We ran GGA-PBEsol on BaSb2 (P6/mmm, #191) and found that its bulk modulus is 38 GPa.
When delta′-NbN (P63/mmc) is calculated with DFT-LDA, the bulk modulus is 357 GPa. When NbN (hexagonal epsilon, P63/mmc) is measured, the bulk modulus is 373 GPa (ceramic, 300 K, ultrasonic measurements).
When In4SeS3 (P3m1, #156) is calculated with PET-OMAD-S+D3(BJ) (machine-learned potential), the bulk modulus is 38 GPa.
We ran DFT-LDA on cubic BaZrO3 (Pm-3m) (started as P4mm) and found that its bulk modulus is 175 GPa.
When Ni6CoPt (P4/mmm, #123) is calculated with MACE-MPA-0 (machine-learned potential), the bulk modulus is 222 GPa.
We ran r²SCAN on GaP (F-43m, #216) (lattice fixed to that of InP) and found that its bulk modulus is 22 GPa. As measured, unstrained GaP (cubic, F-43m) has a bulk modulus of 89 GPa.
When Ti (Fm-3m) is calculated with DFT-LDA, the bulk modulus is 122 GPa. When Ti (hcp alpha phase, P63/mmc) is measured, the bulk modulus is 114 GPa (compression experiment).
When AgCu3Al (R3m) is calculated with PET-OMat-S (machine-learned potential), the bulk modulus is 117 GPa.
We ran GGA-PBE on CdLi6O4 (P42/nmc, #137) and found that its bulk modulus is 79 GPa.
When AlGa3Au2P6 (Cm, #8) is calculated with PET-OMat-S (machine-learned potential), the bulk modulus is 71 GPa.
We ran PBE+D3(BJ) on InTe (P63/mmc) and found that its bulk modulus is 23 GPa. In the lab, InTe (I4/mcm) shows a bulk modulus of 28.7 GPa (high-pressure diffraction).
When Al8P5As3 (Pm, #6) is calculated with GFN1-xTB (tight binding), the bulk modulus is 69 GPa.
We ran r²SCAN on AuLaSb2 (P4/nmm, #129) and found that its bulk modulus is 71 GPa.
We ran PET-OMAD-S (machine-learned potential) on NbAlC2 (P63mc, #186) and found that its bulk modulus is 152 GPa.
When GaSc2N3 (P-3m1, #164) (lattice fixed to that of Sc2AlN3) is calculated with SevenNet-0 (machine-learned potential), the bulk modulus is 254 GPa.
When InAlGa2O6 (Cm) is calculated with SevenNet-l3i5 (machine-learned potential) (remark: doubtful: the cell is unstable against strain in DFT), the bulk modulus is 98 GPa.